Calculations on CrB-type NbB (Cmcm) with PBEsol yield a lattice constant a of 3.277 Å, a lattice parameter b of 8.690 Å, a c-axis length of 3.153 Å, a density of 7.674 g cm⁻³, a mean nearest-neighbor separation of 2.136 Å and a min. internuclear distance of 1.877 Å. As measured, it has a = 3.298, b = 8.724, c = 3.166 Å (diffraction, on the paper's own axes) and a density of 7.5 g/cm³ (theoretical (X-ray) density). With r2SCAN, we obtain for a substitutional Bi impurity at the Si site (Bi_Si) (site 4 of 4) in trigonal Sn₂Si₄C₅Ge (P3m1) (6.25% Bi doping) a lattice constant a of 3.392 Å, a c-axis length of 17.04 Å, an average distance from the dopant site to its 3 nearest neighbors of 2.353 Å and an atomic volume change ΔΩ/Ω_0 of 3.004 %. Calculations on a substitutional vanadium impurity at the Ta site in trigonal TaWS₃Te (P3m1) (1 in every 4 substituted) with r2SCAN+D3(BJ) yield a lattice constant a of 3.320 Å, a c-axis length of 12.59 Å, an average distance from the dopant site to its 6 nearest neighbors of 2.394 Å and an atomic volume change ΔΩ/Ω_0 of -1.327 %. With PBE, we obtain for a substitutional B impurity at the Si site (B_Si) (site 3 of 5) in trigonal SnSi₅Ge₆ (P3m1) (1 in every 15 substituted) a lattice constant a of 3.989 Å, a c-axis length of 19.74 Å, an average distance from the dopant site to its 4 nearest neighbors of 2.164 Å and an atomic volume change ΔΩ/Ω_0 of -2.613 %. With PBEsol, we obtain for orthorhombic LiAg₃O₂ (lithium silver oxide) (Ibam) a lattice constant a of 5.920 Å, a lattice parameter b of 9.801 Å and a c-axis length of 5.638 Å. In the lab, it shows a = 5.974, b = 9.945, c = 5.694 Å (diffraction, on the paper's own axes). With PBEsol, we obtain for a substitutional Ga impurity at the Co site (Ga_Co) in tetragonal Fe-Co-Ni compound Fe₂CoNi (P4/mmm) (25% Ga doping) a lattice constant a of 3.515 Å, a c-axis length of 3.523 Å, an average distance from the dopant site to its 12 nearest neighbors of 2.512 Å and an atomic volume change ΔΩ/Ω_0 of 0.914 %. With r2SCAN, we obtain for a substitutional Hg impurity at the Al site (Hg_Al) in rock salt AlAs (Fm3̄m) (1 in every 16 substituted) a lattice constant a of 5.289 Å, an average distance from the dopant site to its 6 nearest neighbors of 2.758 Å and an atomic volume change ΔΩ/Ω_0 of 1.732 %. With PBE, we obtain for a substitutional Cd impurity at the Zn site (Cd_Zn) (site 6 of 6) in monoclinic Zn₆STe₅ (Cm) (1 in every 18 substituted) a lattice constant a of 15.96 Å, a lattice parameter b of 4.300 Å, a c-axis length of 10.24 Å, an average distance from the dopant site to its 4 nearest neighbors of 2.825 Å and an atomic volume change ΔΩ/Ω_0 of 1.192 %. Calculations on a substitutional Ag impurity at the Pt site (Ag_Pt) in L11 PtCu (R3̄m) (25% Ag doping) with r2SCAN yield a lattice constant a of 2.748 Å, a c-axis length of 12.72 Å, an average distance from the dopant site to its 12 nearest neighbors of 2.698 Å and an atomic volume change ΔΩ/Ω_0 of 1.566 %. With PBE, we obtain for BaSrHfZrO6 (I-4) a lattice constant a of 5.870 Å, a c-axis length of 8.411 Å, a density of 6.769 g cm⁻³, a mean nearest-neighbor separation of 2.222 Å and a min. internuclear distance of 2.093 Å. With PBEsol, we obtain for hcp Sc (P63/mmc) a lattice constant a of 3.277 Å, a c-axis length of 5.075 Å, a density of 3.164 g cm⁻³, a mean nearest-neighbor separation of 3.165 Å and a min. internuclear distance of 3.165 Å. As measured, it has a = 3.31 Å (hexagonal) and a density of 2.99 g/cm³ (hexagonal, 298 K). With PBEsol, we obtain for AgReO4 (I41/a) a lattice constant a of 5.341 Å, a c-axis length of 11.32 Å, a density of 7.366 g cm⁻³, a mean nearest-neighbor separation of 1.874 Å and an average distance between Ag and its 8 nearest neighbours of 2.516 Å. In the lab, AgReO4 (I41/a) shows a = 5.35 Å (scheelite type) and a density of 7.05 g/cm³ (298 K).